Compound & Symmetry & Case & Functional & Remark & Result & experimental value \\
\hline
tetragonal Ti$_{2}$NbCN$_{2}$ & No. 139 & - & PET-OMat-S (machine-learned potential) & - & formation energy per atom -1.3 eV per atom & - \\
L21-TiNi$_{2}$Al & - & - & DFT-PBEsol & - & bulk elastic modulus 180 GPa & - \\
hexagonal yttrium oxide & No. 164 & - & DFT-PBEsol & doubtful & lattice contribution to the c-axis thermal conductivity at 300 K 6.154 W/(m K) & Y2O3 (Ia-3): thermal conductivity 12.8 W/(m K) (295 K) \\
rock-salt CsF & Fm-3m & at 4 GPa & DFT-PBEsol & - & hole eff. mass (directional harmonic avg.) 1.486 m0 & - \\